HSE06 hybrid DFT run on Ti2ZrHfO8 in Pmm2, neutral Vac_O (site 5 of 8), 24-atom cell (remark: doubtful) finished: total spin moment per cell = 0.500 μ_B, largest atomic spin magnetic moment = 0.078 μ_B
rev-vdW-DF2 run on 2H-WS2 finished: lattice parameter a = 3.171 angstrom, lattice parameter c = 12.40 angstrom, density = 7.628 g/cc, mean NN distance = 2.417 angstrom, average interlayer spacing = 6.198 angstrom; vs expt.: a = 3.15, c = 12.3 Å (C7), density 7.5 g/cm³ (hexagonal, 298 K)
DFT-LDA run on zinc-blende SnC in F-43m finished: Poisson's ratio (Voigt–Reuss–Hill average) = 0.236, isotropic aggregate VP = 6.183 km/s, shear sound speed (polycrystalline) = 3.635 km/s, Debye temperature ΘD from the average sound velocity = 479.8 K
DFT (PBE) run on ordered Ge0.5Si2.5N4 in I-4, neutral Li_i, 28-atom cell finished: displacement d_max of the most displaced host atom = 0.248 angstrom
DFT (PBEsol) run on V3GeN in Cmcm, (110)-oriented surface, 11.5 Å film finished: specific surface energy = 2.56 J m-2
DFT (PBEsol) run on ZrOSe in P213, (001)-oriented surface, 5.8 Å film finished: mean NN distance = 2.150 angstrom, film thickness measured between the outermost atomic centers = 4.300 angstrom, minimum nearest-neighbour distance = 1.910 angstrom
DFT (PBEsol) run on CuCo2 in P-3m1, Zn_Co, 1 in 18 finished: substitution energy E_sub = 0.03 eV
r2SCAN meta-GGA run on CuSrSb in P63/mmc (remark: doubtful) finished: DOS within ~0.4 eV of EF = 0.088 states/eV per atom
DFT (PBEsol) run on ordered Si0.5Sn0.5 in R3m, As_Sn (next to 4 Sn), 1 in 16 finished: substitution energy E_sub = -0.10 eV
DFT (PBE) run on AlGa2In2P5 in R3m finished: enthalpy of formation = -0.36 eV/atom
HSE06 hybrid DFT run on pretulite (ScPO4) finished: calculated Eg = 6.79 eV; vs expt.: optical gap 7.5 eV (powder, exciton peak in VUV luminescence excitation spectrum)
HSE06+D3(BJ) run on CdO in F-43m, (110)-oriented surface, 5.4 Å film finished: calculated Eg = 1.92 eV; vs expt.: bulk CdO (Fm-3m): optical gap 2.1 eV (mostly optical data, may exceed electronic gap)